- alpha-NaAlO2 (R-3m), +1% [1-100] uniaxial strain: PBE cell parameter along the c axis 16.06 angstrom, volumetric mass density 3.466 g/cm³, average nearest-neighbor distance 2.056 angstrom, shortest Al–neighbor distance in the first coordination shell 1.953 angstrom, first-shell Al bond distance (max.) 1.973 angstrom, average transverse strain -0.189 % [experiment: NaAlO2 (α-NaFeO2 type, R-3m): density = 3.61 g/cm³ (high-pressure form, synthesised at 110 kbar and 900 C); unstrained NaAlO2 (α-NaFeO2 type, R-3m): a = 2.868, c = 15.88 Å]
- BaSr2Ru3O9 (Cmmm): PBE cell length a 5.638 angstrom, lattice parameter b 16.91 angstrom, cell parameter along the c axis 4.003 angstrom, volumetric mass density 6.613 g/cm³, average nearest-neighbor distance 2.146 angstrom, shortest Sr–neighbor distance in the first coordination shell 2.726 angstrom
- cubic K2SnBr6 (Fm-3m): r²SCAN CBM effective mass 0.34 m_0
- La2 Lu1 O6 Sc1 (P-6m2), at the lattice parameters of Y2LuScO6: PBEsol average nearest-neighbor distance 2.105 angstrom, average nearest-neighbor distance at the 6-coordinate La site 2.327 angstrom
- ordered Hg0.5Zn0.5Te (R3m), (0001) biaxial strain, ε = +3%: Stillinger-Weber (force field) lowest optical-branch frequency at the BZ center (negative for an imaginary mode) 43.55 cm-1
- BiInO2Se (I4mm): SevenNet-l3i5 (machine-learned potential) formation energy from the elements -1.0 eV per atom
- sphalerite ZnSe: r²SCAN shear modulus (VRH average) 29.13 GPa, VRH Young's modulus 75.99 GPa, elastic stiffness c11 90.70 GPa, elastic stiffness c12 51.67 GPa, elastic stiffness c44 38.11 GPa [experiment: shear modulus = 29.1 GPa, Young's modulus = 67 GPa (polycrystal, standard CVD), C11 = 85.9 GPa (295 K, ultrasonic pulse echo), C12 = 48.81 GPa (single crystal), C44 = 40.7 GPa (cubic, single crystal, 298 K)]
- Co2 Fe5 Ni2 Pd1 (P4/mmm), external pressure of 6 GPa: PBE DOS near E_F (about ±0.2 eV) 1.122 states/eV per atom, spin polarization P close to the Fermi level -73.54 %, highest spin moment of any atom 2.845 μB
- tsumgallite (HGaO2), +0.75% [010] uniaxial strain: PBEsol CBM effective mass 0.29 m_0
- NbRuCuAl (Pmmm), +1.6% biaxial strain in the (001) plane: r²SCAN cell length a 3.147 angstrom, lattice parameter b 4.317 angstrom, cell parameter along the c axis 4.355 angstrom, volumetric mass density 7.987 g/cm³, average nearest-neighbor distance 2.671 angstrom, shortest Al–neighbor distance in the first coordination shell 2.671 angstrom
- Mn1 Sb2 V1 (P-3m1): PBEsol DOS near E_F (about ±0.2 eV) 0.919 states/eV per atom, mean Fermi velocity ⟨v_F⟩ 2.290 10⁵ m/s, spin polarization P close to the Fermi level 36.54 %, highest spin moment of any atom 2.999 μB
- ordered InP0.5As0.5 (P3m1), -0.5% [0001] uniaxial strain: LDA lowest optical-branch frequency at the BZ center (negative for an imaginary mode) 43.08 cm-1